Simulation summary

At the DFT (LDA) level, HfS$_{3}$ (P2$_{1}$/m, No. 11) shows a calculated bandgap energy of 0.78 eV. Experimentally, HfS3 (P21/m) has a band gap of 2.45 eV (monoclinic P2_1/m, single crystal, UV-VIS absorption).